First-principles data

Crystal & Space group & Case & Functional & Remark & Highest optical phonon frequency at Γ [cm^-1] & experiment \\
\hline
sphalerite ZnTe & - & +1.6% biaxial (001) strain at constant perpendicular cell length & revPBE & without LO-TO splitting & 153 & unstrained ZnTe (zinc blende, F-43m): highest zone-centre phonon = 177 cm⁻¹ (single crystal, 300 K, off-resonance Raman) \\
rhombohedral MoRu & R$\bar{3}$m & at the lattice parameters of RuRh & MACE-MPA-0 (machine-learned potential) & without LO-TO splitting & 168 & - \\
rhombohedral KNbO3 & R3m & -2.25% biaxial strain in the (0001) plane & PBEsol & without LO-TO splitting & 598 & unstrained KNbO3 (R3m): highest zone-centre phonon = 600 cm⁻¹ (A1(TO) frequency) \\
Cu3Au-type Cu$_{3}$Pt & - & -1.2% [001] uniaxial strain & PET-OMat-S (machine-learned potential) & without LO-TO splitting & 228 & - \\
O3-lithium cobaltate & - & - & PET-OMAD-S (machine-learned potential) & without LO-TO splitting & 593 & highest zone-centre phonon = 595 cm⁻¹ (rhombohedral layered, Raman spectroscopy) \\
TaAl & P-3m1 & - & SevenNet-l3i5 (machine-learned potential) & without LO-TO splitting & 394 & - \\
Au2Bi & Fd-3m & - & PBEsol & without LO-TO splitting & 189 & - \\
tetragonal PdRuHfSi$_{2}$ & I$\bar{4}$m2 & - & PET-OMAD-S (machine-learned potential) & without LO-TO splitting & 588 & - \\
ZnGeN2 & R-3m & - & PBE & without LO-TO splitting & 604 & ZnGeN2 (Pna21): highest zone-centre phonon = 785.9 cm⁻¹ (single crystal, polarized micro-Raman) \\
B3N2P & Imm2 & - & PET-OMAD-S (machine-learned potential) & without LO-TO splitting & 1007 & - \\
cubic NbV & Pm$\bar{3}$m & at the lattice parameters of VMn & PBEsol & without LO-TO splitting & 374 & - \\
tetragonal SnCuAg$_{2}$ & I$\bar{4}$m2 & - & PET-MAD-S 1.6 (machine-learned potential) & doubtful: it relaxed to a cell whose proportions differ from the given one's by over 8%; without LO-TO splitting & 154 & - \\
orthorhombic AlGaN$_{2}$ & Pmc2$_{1}$ & - & PBEsol & without LO-TO splitting & 713 & - \\
orthorhombic YInSc$_{2}$N$_{4}$ & Cmmm & - & PET-OMat-S (machine-learned potential) & without LO-TO splitting & 598 & - \\
orthorhombic PtRe & Pmma & - & PBE & without LO-TO splitting & 177 & - \\
rock-salt ZrN & - & - & PBEsol & without LO-TO splitting & 501 & - \\